First-principles data

1. K(HF)(H2PO4) (P2_1/c, #14): r2SCAN volume 11.8 Å³/atom; vs expt.: volume 11.34 Å³/atom (150 K, diffraction)
2. zinc-blende YN: HSE06 calculated band gap 3.06 eV; vs expt.: YN (Fm-3m): band gap 1.5 eV
3. Ba7Bi3O2 (I4/mmm): r2SCAN bulk modulus 35 GPa
4. YCo9Si4 (I4/mcm), (100) surface: r2SCAN work function 3.94 eV
5. PrPt2Si (Pnma): r2SCAN volume 18.7 Å³/atom
6. (110) ordered Hg0.5Cd0.5Se surface (I-42d, #122): r2SCAN+rVV10 semilocal ionisation energy 5.72 eV, semilocal electron affinity 5.56 eV
7. (010) AgZnGaSe3 surface (Cm, #8): r2SCAN+rVV10 ionization energy 5.85 eV
8. G-phase Zr6Co7Al16: r2SCAN density 5.34 g/cm³, energy above competing phases 4 meV/atom, cohesive energy 4.87 eV/atom, states at Fermi level 0.46 per eV per atom
9. (023) Ti4CN2 surface (Cmcm, #63): r2SCAN work function 3.58 eV
10. Sc4TiN5 (I4/mmm, #139): r2SCAN+rVV10 density 4.54 g/cm³, energy above competing phases 15 meV/atom, cohesive energy 6.78 eV/atom, states at Fermi level 0.15 per eV per atom
11. (001) Li2Au4In3 surface (C2/m, #12): r2SCAN surface energy 0.56 J/m2
12. Pt3Ga7 (Im-3m): r2SCAN formation energy -0.56 eV/atom
13. Nb3GaC2 (P6_3/mmc, #194): r2SCAN+rVV10 volume 13.3 Å³/atom
14. CdBiSb (P1, #1): r2SCAN+rVV10 calculated band gap 0.00 eV
15. KYMnWO6 (P21): r2SCAN volume 12.5 Å³/atom
16. (0001) Mg2Ga2Se2S3 surface (P-3m1, #164): r2SCAN+rVV10 surface energy 0.13 J/m2